Simulation summary

r2SCAN meta-GGA predicts that AgCd2BS4 [Pmn21] has a volume per atom of 20.6 Å³ per atom. r2SCAN meta-GGA predicts that La5As4S [Immm] has a volume per atom of 28.9 Å³ per atom. In the lab, Si3N4 (P63/m) shows a volume of 10.39 Å³/atom (200 K, diffraction). r2SCAN meta-GGA predicts that β-Si3N4 has a volume per atom of 10.4 Å³ per atom. r2SCAN meta-GGA predicts that SrGaP [Cmcm] has a volume per atom of 24.7 Å³ per atom. HSE06 hybrid DFT gives spinel ZnIn2O4 [Fd-3m] a volume per atom of 12.7 Å³ per atom. r2SCAN+rVV10 gives NaCu4As2 [R-3m] a volume per atom of 15.9 Å³ per atom. r2SCAN meta-GGA gives DyIrGe [Pnma] a volume per atom of 18.5 Å³ per atom. r2SCAN meta-GGA predicts that Hf6In2N [Fm-3m] has a volume per atom of 19.5 Å³ per atom.